At the AM05 level, CsSnClIBr (space group Pmmm) (periodic 2/2 multilayer) shows a cell volume per atom of 40.0 Å³/atom.
According to GFN1-xTB (tight binding), ordered InP0.5As0.5 (space group P-4m2) has a cell volume per atom of 27.2 Å³/atom.
At the DFT-PBE level, Ti2AlBi (space group Pmma) shows a cell volume per atom of 19.1 Å³/atom.
At the PBE+SOC level, Nb (space group Im-3m) shows a cell volume per atom of 18.1 Å³/atom. As measured, it has a volume of 17.98 Å³/atom (diffraction).
At the PET-OMat-S (machine-learned potential) level, LaYRh2As2 (space group Pmm2) (periodic 2/2 multilayer) shows a cell volume per atom of 21.3 Å³/atom.
According to DFT-PBEsol, ordered EuS0.5Te0.5 (space group P4/mmm) has a cell volume per atom of 28.2 Å³/atom.
According to DFT-PBEsol, ordered Na0.5Li0.5Te (space group P3m1) has a cell volume per atom of 27.9 Å³/atom.
At the PET-OMAD-S (machine-learned potential) level, SrGe2 (space group P6/mmm) shows a cell volume per atom of 25.0 Å³/atom. Experiment gives SrGe2 (P-3m1) a volume of 25.11 Å³/atom (diffraction).
According to PET-OMat-S (machine-learned potential), In6N2P2SbAs (space group P3m1) (periodic 2/2 multilayer) has a cell volume per atom of 24.6 Å³/atom.
At the DFT-PBEsol level, ordered PtNiGe0.5Si1.5 (space group Pm) shows a cell volume per atom of 13.6 Å³/atom.
According to PET-MAD-S 1.6 (machine-learned potential), hP12-WB2 has a cell volume per atom of 9.1 Å³/atom. Experimentally, it has a volume of 8.91 Å³/atom (diffraction).
At the DFT-PBEsol level, fcc Ir (space group Fm-3m) shows a cell volume per atom of 14.1 Å³/atom. Experiment gives it a volume of 14.15 Å³/atom (diffraction).